Y3BiO7 in Cmcm, neutral O vacancy, O-rich by hybrid DFT (HSE06) -> defect formation enthalpy ΔH_f 1.69 eV
rock-salt NaF by DFT (r2SCAN) -> crystal density 2.88 g cm⁻³, cohesive energy 3.93 eV per atom; vs lab value: density 2.78 g/cm³ (villiaumite), cohesive energy 181.8 kcal/mol (experimental atomization energy per formula unit)
Be2BPN4 in I-4, no. 82 by DFT (r2SCAN) -> modulus of rigidity (G) 238 GPa, elastic modulus 553 GPa
LiAgZn4Al2O8 in Pc by DFT (r2SCAN) -> formation energy from the elements -2.04 eV per atom
YCuTe2 in P-3m1 by r2SCAN+rVV10 -> calculated E_g (direct) 1.36 eV
Y3C5I in C2/m, no. 12 by rev-vdW-DF2 -> formation energy from the elements -0.52 eV per atom
BeSe in P4_2/mnm, no. 136, (001) facet by DFT (r2SCAN) -> surface energy per unit area 0.49 J/m^2
VO2 in P2_1/c, no. 14 by r2SCAN+rVV10 -> bulk modulus 166 GPa; vs lab value: bulk modulus 213 GPa (monoclinic M1, 300 K, high-pressure powder XRD)
ThCoGe in P6_3/mmc, no. 194 by DFT (r2SCAN) -> largest local moment 1.00 μ_B, magnetisation μ_0M 0.16 T, absolute value of the spin polarization at E_F 51 %, FM stabilisation energy against the most favourable competing order 20 meV per magnetic atom
half-Heusler MnCoSb in F-43m, no. 216, (111) facet by DFT (r2SCAN) -> surface energy per unit area 1.37 J/m^2
Lu3MgAs3Te in P4/nmm, no. 129 by r2SCAN+rVV10 -> volume per atom 23.6 Å³ per atom
SrLa2IrO6 in P2_1/c, no. 14, (11-2) facet by DFT (r2SCAN) -> ionization potential 3.90 eV